Computed values

1. hexagonal NbMoSe2Te2 (space group P-6m2): r2SCAN+rVV10 (remark: doubtful) D(E) averaged from about 0.4 eV below to about 0.4 eV above E_F 0.475 states/eV per atom
2. triclinic YLuSiGeO7 (space group P1): r2SCAN density 5.394 g cm⁻³, mean distance to the closest neighbouring atom 1.776 angstrom, length of lattice vector a 4.842 angstrom, lattice parameter b 5.655 angstrom, unit-cell edge length c 5.673 angstrom, mean nearest-neighbour (NN) distance of germanium for a coordination number of 4 1.745 angstrom
3. rhombohedral HfZrSe4 (space group R-3m): PBEsol E_form -1.06 eV/atom
4. tetragonal nickel selenide (NiSe) (space group P4/nmm): LDA D(E) averaged from about 0.2 eV below to about 0.2 eV above E_F 1.069 states/eV per atom, mean magnitude of the group velocity on the Fermi surface 3.172 10⁵ m/s
5. hexagonal MoNiP (space group P-62m), point defect S_P (3-fold site), substituted fraction x = 1/9: PBE D(E) averaged from about 0.4 eV below to about 0.4 eV above E_F 0.693 states/eV per atom
6. monoclinic Al4GeO8 (space group C2/m), (001) surface plane, 22.8 Å thick layer: LDA CBM depth below vacuum 4.74 eV
7. Pb4Se3S (space group Pm-3m): B3PW91 (remark: doubtful: it includes the strain energy of another functional's geometry) enthalpy of mixing ΔH_mix from the Fm-3m end members PbSe and PbS 10.21 meV atom⁻¹
8. monoclinic Ru5Rh2 (space group C2/m), (100) surface plane, 8.8 Å thick layer: rev-vdW-DF2 D(E) averaged from about 0.2 eV below to about 0.2 eV above E_F 1.287 states/eV per atom
9. η2-AlCu (space group C2/m), Ag substituting for Cu (site 3 of 3), 1 in 15: PBE (remark: doubtful: it includes the strain energy of another functional's geometry) ΔE_sub 0.64 eV
10. rhombohedral Al4P3Sb (space group R3m), (11-20) surface plane, 9.9 Å thick layer: PBEsol mean distance to the closest neighbouring atom 2.382 angstrom, vertical distance between the film's topmost and bottommost nuclei 9.286 angstrom, minimum distance between any two atoms 2.316 angstrom
11. NiCuZn2 (space group Pmmm), (110) surface, 10.4 Å film: PBEsol E_vac − E_F 4.83 eV
12. orthorhombic In2AlPSb2 (space group Imm2): HSE06 calculated minimum vertical band gap 0.875 eV
13. trigonal Zn2PI (space group P3m1): PBE calculated band gap 0.85 eV
14. orthorhombic TiNb (space group Cmmm), (100) surface plane, 4.9 Å thick layer: PBE mean distance to the closest neighbouring atom 2.738 angstrom, vertical distance between the film's topmost and bottommost nuclei 3.006 angstrom, minimum distance between any two atoms 2.725 angstrom
15. orthorhombic BiCrS2Br2 (space group Pmm2), freestanding sheet, number of layers: 2: r2SCAN net magnetization 0.50 μ_B/atom
16. monoclinic molybdenum diphosphide (MoP2) (space group C2/m), (100) surface plane, 14.7 Å thick layer: r2SCAN E_vac − E_F 4.67 eV
17. rhombohedral cadmium silicon arsenide (CdSiAs2) (space group R3m), (11-20) surface plane, 6.1 Å thick layer: PBE+D3(BJ) D(E) averaged from about 0.2 eV below to about 0.2 eV above E_F 0.614 states/eV per atom
18. rhombohedral YScGa2O6 (space group R3): MACE-MPA-0 (machine-learned potential) volume 11.7 Å3/atom
19. monoclinic TiW (space group P2_1/m), (100) surface plane, 5.5 Å thick layer: PBE mean distance to the closest neighbouring atom 2.620 angstrom, vertical distance between the film's topmost and bottommost nuclei 4.507 angstrom, minimum distance between any two atoms 2.511 angstrom
20. orthorhombic MgZnO2 (space group Pmn2_1), (100) surface plane, 8.3 Å thick layer: PBE+D3(BJ) CBM depth below vacuum 3.38 eV
21. tetragonal NaYZnN2 (space group I4mm): PBE min. optical phonon freq. at Γ (imag. as negative) 116.3 cm⁻¹
22. monoclinic Ga4TeSeS2 (space group Pm): rSCAN conduction-band effective mass 0.34 mₑ
23. 1T-titanium diselenide, point defect Li_i^{0}, 27 atoms per supercell: r2SCAN+rVV10 D(E) averaged from about 0.4 eV below to about 0.4 eV above E_F 0.295 states/eV per atom
24. monoclinic niobium dioxide (NbO2) (space group C2/m): PBEsol volume 13.3 Å3/atom; vs experimental value: NbO2 (I41/a): volume 11.72 Å³/atom (diffraction)